DFT results

1. Te2SeO7 in No. 31, free-standing 2D crystal, 1 monolayer: rVV10 ionisation energy 8.35 eV
2. Al in Fm-3m, (001) surface, 8.0 Å film: PBEsol average DOS within approximately ±0.2 eV of the Fermi level 0.430 states/eV per atom
3. (101)-oriented Pd3Ca2 surface in No. 127, 10.7-Å-thick slab: HSE06 (remark: doubtful: it includes the strain energy of another functional's geometry) surface energy σ 0.91 J/m2
4. LaAcS4, (010)-oriented film, thickness ≈ 8 Å, indices referred to the ordered cell: PBEsol ionisation energy 4.39 eV
5. ordered GaSe0.5S0.5 in No. 44, free-standing 2D crystal, 2-layer slab: r2SCAN+D3(BJ) mean distance to the closest neighbouring atom 2.362 Å, height difference Δz between the highest and lowest atoms 12.80 Å, mean interlayer spacing ⟨d⟩ 7.971 Å
6. (0001)-oriented ZnCuAs surface in No. 164, 21.6-Å-thick slab: WC work function Φ 5.13 eV
7. AgSO4 in I-4, (100) surface, 11.7 Å film: HSE06 computed band-gap energy 0.00 eV
8. (101)-oriented Ti2Sm2O5S2 surface in No. 139, 3.7-Å-thick slab: PBEsol mean distance to the closest neighbouring atom 2.085 Å, extent of the slab's atomic coordinates along the surface normal 2.607 Å, minimum nearest-neighbour distance 1.760 Å
9. TaSnTiSe6 in No. 156, I_Se (site 6 of 6), 1 out of 24: LDA (remark: doubtful: it includes the strain energy of another functional's geometry) substitution energy -0.22 eV
10. D03 triiron aluminide, Re_Fe (next to 8 Fe), 1 out of 24: r²SCAN (remark: doubtful) total spin moment per cell 56.81 Bohr magnetons
11. Ga3AlSe2S2Te2 in No. 1: SevenNet-0 (machine-learned potential) K_0 19 GPa
12. (110)-oriented Heusler InCu2Mn surface, 8.6-Å-thick slab: PET-OMat-S (machine-learned potential) surface energy σ 1.08 J/m2
13. La2OSe2 in No. 36: PBEsol volume per atom 24.3 Å3/atom
14. CuPt2Co in No. 166: PBEsol K_0 239 GPa
15. (100)-oriented Ag3PTe4 surface in No. 31, 17.3-Å-thick slab: HSE03 ionisation energy 4.82 eV
16. LiKS, (100)-oriented film, ~13 Å thick: SCAN+rVV10 computed lowest direct band-gap energy E_dir 3.097 eV
17. Sn3TaS8 in No. 10, Cl_S (site 1 of 4), 1 out of 16: optB88-vdW average DOS within approximately ±0.4 eV of the Fermi level 0.293 states/eV per atom
18. TaHf4Se10 in No. 12, neutral Cu_i, relative to the pure elements, supercell of 30 atoms: rVV10 (remark: doubtful: the cells may differ in a second way, such as a distortion that only some of them made, so their differences needn't come from the stated change) E_f 0.61 eV
19. (001)-oriented AgAu surface in No. 51, 10.0-Å-thick slab: PBEsol surface energy σ 1.01 J/m2
20. calcium peroxide, (001)-oriented film, ~14 Å thick: HLE16 ionisation energy 5.41 eV
21. (100)-oriented Mg5Sb surface in No. 65, 11.1-Å-thick slab: HSE06 average DOS within approximately ±0.2 eV of the Fermi level 0.371 states/eV per atom
22. Sn2SrBa3O8 in No. 38: SevenNet-0 (machine-learned potential) volume per atom 16.7 Å3/atom
23. CoTeS2 in No. 166, neutral V_Co, relative to the pure elements, supercell of 28 atoms: r2SCAN+rVV10 E_f 1.93 eV
24. hexagonal gallium(II) sulfide, Ta_Ga, 1 out of 16: HSE06+D3(BJ) (remark: doubtful) computed largest eigenvalue gap in the neighborhood of the Fermi level 0.728 eV; vs lab value: undoped GaS (beta polytype, hexagonal, P63/mmc): band gap 2.53 eV (300 K, photomodulated reflectance)
25. Pd2YSi in No. 62: HSE06 computed band-gap energy 0.00 eV
26. (110)-oriented SnAg4Au4 surface in No. 139, 18.9-Å-thick slab: r2SCAN+SOC computed band-gap energy 0.00 eV
27. Sr3Ca3As4P2 in P-62m, neutral Ca-on-Sr antisite, 36-atom cell, from the pure elements: PET-OMat-S (machine-learned potential) E_f -0.03 eV
28. AlGa2PSb2 in No. 1, Sn_P (next to 3 Al and 1 Ga), 1 out of 6: HSE06 (remark: doubtful: it includes the strain energy of another functional's geometry) substitution energy 1.73 eV
29. (010)-oriented NbTaSnO6 surface in No. 8, 5.8-Å-thick slab: mBEEF ionisation energy 7.29 eV
30. Al4Zn3La2Mg in No. 21, Ga_Al (site 1 of 3), 1 out of 12: HSE06 substitution energy -0.09 eV
31. HfTaW2Si2 in Fmm2, neutral Ta-on-W antisite, 36-atom cell: r²SCAN average DOS within approximately ±0.4 eV of the Fermi level 0.611 states/eV per atom
32. L10 RhV, W_V, 1 out of 16: PBEsol average DOS within approximately ±0.4 eV of the Fermi level 1.044 states/eV per atom